Calculated properties

With optPBE-vdW, we obtain for TiWCu (P4/nmm) an average volume per atom of 15.0 Å³ per atom. As measured, SrO2 (I4/mmm) has a volume of 13.76 Å³/atom (diffraction). Calculations on SrO$_{2}$ (strontium dioxide) (C2/c, #15) with SevenNet-0 (machine-learned potential) yield an average volume per atom of 15.4 Å³ per atom. With DFT-LDA, we obtain for InTlCs$_{2}$Cl$_{4}$ (P2/m, #10) an average volume per atom of 33.6 Å³ per atom. Experimentally, unstrained WN2 (R-3m) has a volume of 13.18 Å³/atom (diffraction). Calculations on WN2 (P-6m2) (-2.4% biaxial strain in the (10-10) plane) with r2SCAN+SOC yield an average volume per atom of 9.2 Å³ per atom. Calculations on Zn$_{2}$NiRh (P4/mmm, #123) with HSE yield an average volume per atom of 12.7 Å³ per atom. With PET-OMat-S (machine-learned potential), we obtain for ZrHfCa$_{2}$P$_{4}$ (P2/m, #10) an average volume per atom of 21.1 Å³ per atom. Calculations on LaFeGe (I41md) with PET-OMat-S (machine-learned potential) (remark: not the ground state) yield an average volume per atom of 22.0 Å³ per atom. Measurements on Ca2SiO4 (P21/c) find a volume of 12.37 Å³/atom (diffraction). With MACE-MPA-0 (machine-learned potential), we obtain for K2NiF4-type calcium orthosilicate an average volume per atom of 10.9 Å³ per atom. Calculations on CuFe$_{3}$ (P6$_{3}$/mmc, #194) with GGA-PBEsol yield an average volume per atom of 10.7 Å³ per atom. Calculations on Hf$_{2}$ZrSSe$_{5}$ (P3m1, #156) (-1.5% [11$\bar{2}$0] uniaxial strain) with rVV10 yield an average volume per atom of 25.1 Å³ per atom. With TPSS, we obtain for Sn2GeSi5 (P3m1) an average volume per atom of 24.3 Å³ per atom. With BEEF-vdW, we obtain for Hf$_{2}$Te$_{5}$Se (Pm, #6) an average volume per atom of 29.9 Å³ per atom. In experiments on CuAlSe2 (I-42d), the volume is 21.54 Å³/atom (diffraction). Calculations on CuAlSe$_{2}$ (copper aluminum selenide) (P3m1, #156) with r²SCAN yield an average volume per atom of 21.9 Å³ per atom. Calculations on MoTiS$_{4}$ (R3m, #160) (-1.6% [1$\bar{1}$00] uniaxial strain) with HSE06+D3(BJ) yield an average volume per atom of 17.0 Å³ per atom. In experiments on TlI (Pm-3m), the volume is 36.99 Å³/atom (diffraction). With rVV10, we obtain for TlI (thallium monoiodide) (P2$_{1}$/m, #11) an average volume per atom of 39.5 Å³ per atom. Calculations on ZnLi$_{2}$GeTe$_{4}$ (I$\bar{4}$2m, #121) with r²SCAN yield an average volume per atom of 29.5 Å³ per atom.